{"formula": "In5AlN6 (indium aluminum nitride)", "sg": "No. 156", "case": "As_{N} (site 1 of 6), site fraction 1/18", "xc": "DFT-r2SCAN", "lattice constant a [Å]": 3.513, "lattice constant c [Å]": 17.18, "mean distance from the doped site to its 4 nearest neighbours [Å]": 2.499, "change in volume per atom [%]": 3.672}
{"formula": "orthorhombic AgInS2", "xc": "DFT-r2SCAN", "lattice constant a [Å]": 7.048, "lattice constant b [Å]": 8.298, "lattice constant c [Å]": 6.744, "density [g/cm³]": 4.830, "mean distance to the nearest neighbour [Å]": 2.494, "shortest distance between two atoms [Å]": 2.472, "lab value": "a = 6.997, b = 8.273, c = 6.694 Å (diffraction, on the paper's own axes); AgInS2 (chalcopyrite, I-42d): density 4.97 g/cm³"}
{"formula": "Zr3TiN4 (zirconium titanium nitride)", "sg": "No. 123", "case": "Hf_{Zr} (site 1 of 2), +0.75% (001) epitaxial strain, dopant fraction 1/12", "xc": "DFT-PBE", "lattice constant a [Å]": 3.228, "lattice constant c [Å]": 9.008, "mean distance from the doped site to its 6 nearest neighbours [Å]": 2.263, "change in volume per atom [%]": -0.065}
{"formula": "InGaAlAs3 (indium gallium aluminum arsenide)", "sg": "No. 44", "xc": "DFT-PBEsol", "lattice constant a [Å]": 4.100, "lattice constant b [Å]": 4.107, "lattice constant c [Å]": 17.46, "density [g/cm³]": 4.927, "mean distance to the nearest neighbour [Å]": 2.491, "mean distance from As to its 4 nearest neighbours [Å]": 2.517}
{"formula": "Hg4GaVO8 (mercury gallium vanadium oxide)", "sg": "No. 22", "xc": "DFT-PBEsol", "lattice constant a [Å]": 6.686, "lattice constant b [Å]": 10.57, "lattice constant c [Å]": 11.68}
{"formula": "NiCuZn2 intermetallic", "sg": "No. 47", "case": "Pd_{Ni}, in-plane biaxial strain of -2.4%, (010)-oriented ({001} in the tetragonal setting), 1 of 8 sites doped", "xc": "DFT-PBE", "lattice constant a [Å]": 2.633, "lattice constant b [Å]": 3.601, "lattice constant c [Å]": 5.303, "mean distance from the doped site to its 12 nearest neighbours [Å]": 2.646, "change in volume per atom [%]": 1.195}
{"formula": "Ga1 In1 P1 Sb1", "sg": "No. 160", "xc": "DFT-PBE", "lattice constant a [Å]": 4.287, "lattice constant c [Å]": 21.42, "density [g/cm³]": 4.929, "mean distance to the nearest neighbour [Å]": 2.594, "shortest distance between two atoms [Å]": 2.557}
{"formula": "Be3 S1 Se3 Zn1", "sg": "No. 160", "xc": "DFT-PBE", "lattice constant a [Å]": 7.411, "lattice constant c [Å]": 9.102, "density [g/cm³]": 4.158, "mean distance to the nearest neighbour [Å]": 2.220, "mean distance from Se to its 4 nearest neighbours [Å]": 2.296}
{"formula": "2H-GaSb", "xc": "DFT-PBE", "lattice constant a [Å]": 4.377, "lattice constant c [Å]": 7.208, "density [g/cm³]": 5.317, "mean distance to the nearest neighbour [Å]": 2.686, "mean distance from Ga to its 4 nearest neighbours [Å]": 2.688, "lab value": "GaSb (F-43m): density 5.619 g/cm³ (single crystal, 293 K)"}
{"formula": "hcp Sc", "sg": "P63/mmc", "xc": "DFT-PBEsol", "lattice constant a [Å]": 3.277, "lattice constant c [Å]": 5.082, "density [g/cm³]": 3.158, "mean distance to the nearest neighbour [Å]": 3.168, "mean distance from Sc to its 12 nearest neighbours [Å]": 3.223, "lab value": "a = 3.3 Å (hcp, 298 K), density 2.99 g/cm³ (α, 293 K)"}
{"formula": "Ca3 O1 Si1", "sg": "No. 74", "xc": "DFT-PBEsol", "lattice constant a [Å]": 6.592, "lattice constant b [Å]": 9.322, "lattice constant c [Å]": 6.614, "lab value": "a = 6.67, b = 9.43, c = 6.67 Å (powder X-ray diffraction, on the paper's own axes)"}
{"formula": "LiMg2Ga", "sg": "Fm-3m", "case": "Al substituting for Li, 1 in 8", "xc": "DFT (LDA)", "lattice constant a [Å]": 6.548, "mean distance from the doped site to its 8 nearest neighbours [Å]": 2.841, "change in volume per atom [%]": 0.858}